Simulation summary

Calculations on tetragonal Cu1 Na2 Se4 Ta1 (#111) with DD-RSH-CAM with spin-orbit coupling yield a calculated E_gap of 4.37 eV.
With G0W0 with spin-orbit coupling, we obtain for tetragonal Ag1 Al1 Se4 Zn2 (#121) a calculated E_gap of 2.49 eV.
With HSE06, we obtain for monoclinic Ge2 Mn1 Se4 (#12) a calculated E_gap of 1.23 eV.
With HSE06, we obtain for CdInPS (R3m) a calculated E_gap of 1.53 eV.
With r2SCANh, we obtain for cubic Al7 In24 P32 Sb1 (#215) a calculated E_gap of 0.94 eV.
With r2SCAN+rVV10, we obtain for tetragonal InTe (I4/mcm) a calculated E_gap of 0.00 eV. When it is measured, the band gap is 0.4 eV (tetragonal TlSe-type, 77 K, scanning tunnelling spectroscopy).
With HSE06, we obtain for triclinic Co8 Ge8 Rh1 Te7 (#1) a calculated E_gap of 0.34 eV.
Calculations on SrLaInO4 (Pnma) with HSE06 yield a calculated E_gap of 4.16 eV.
Calculations on triclinic Ag2 Ga1 In1 S3 Se1 (#1) with HSE06 yield a calculated E_gap of 1.66 eV.
Calculations on Ba2Ce2O5 (Pbam) with r2SCAN yield a calculated E_gap of 0.44 eV.
Calculations on LaVGe3 (P63/mmc) with r2SCAN yield a calculated E_gap of 0.00 eV.
Calculations on orthorhombic Ag1 Te1 Tl1 (#62) with HSE06 yield a calculated E_gap of 1.09 eV.
Calculations on cubic Ba1 H6 Ir1 Na1 (#216) with evGW0 yield a calculated E_gap of 5.49 eV.
Calculations on tetragonal Ag1 Al3 As2 Se2 (#115) with HSE06 yield a calculated E_gap of 2.12 eV.
Calculations on monoclinic Mg4 O5 Zn1 (#12) with HSE06 yield a calculated E_gap of 5.40 eV.
Calculations on Zn4Se3S (Pmm2) with G0W0 with spin-orbit coupling yield a calculated E_gap of 2.83 eV.
With HSE06, we obtain for M'-TbTaO₄ (remark: 4f levels left out) a calculated E_gap of 5.68 eV. Experimentally, TbTaO4 (C2/c) has a band gap of 4.0 eV (optical transmittance).
Calculations on orthorhombic Cu1 Gd2 Rb1 Te4 (#63) with HSE06 yield a calculated E_gap of 1.18 eV.
Calculations on NaNdPdO3 (C2/m) with HSE06 (remark: 4f levels left out) yield a calculated E_gap of 2.23 eV.
With HSE06, we obtain for CaTiGeO5 (C2/c) a calculated E_gap of 4.47 eV.
Calculations on monoclinic In1 Rb1 Sb1 (#12) with r2SCAN+rVV10 yield a calculated E_gap of 0.30 eV.
With an optimally tuned hybrid with spin-orbit coupling, we obtain for Li2Nb4O11 (C2/c) a calculated E_gap of 4.42 eV.
With r2SCAN, we obtain for monoclinic Lu4 Mn1 S7 (#8) a calculated E_gap of 1.21 eV.
Calculations on rhombohedral Al2 Ca3 O6 (#148) with HSE06 yield a calculated E_gap of 4.92 eV.
Calculations on CuHg2GaS4 (I-4) with HSE06 yield a calculated E_gap of 1.02 eV.
With HSE06, we obtain for tetragonal La2 O5 Re1 (#87) a calculated E_gap of 2.16 eV.
With r2SCAN, we obtain for orthorhombic Al3 Sr2 (#43) a calculated E_gap of 0.00 eV.
Calculations on monoclinic Os1 Pt2 Sc8 (#12) with r2SCAN yield a calculated E_gap of 0.00 eV.
With HSE06, we obtain for monoclinic Ca1 Mn1 O6 Si2 (#15) a calculated E_gap of 4.61 eV.
With HSE06, we obtain for Cu2CdGeSeS3 (Pmn21) a calculated E_gap of 1.46 eV.
Calculations on Zr40In10N20S (Cm) (no spin) with r2SCAN yield a calculated E_gap of 0.00 eV.
With an optimally tuned hybrid with spin-orbit coupling, we obtain for monoclinic Be1 Ge2 N4 Zn1 (#7) a calculated E_gap of 4.36 eV.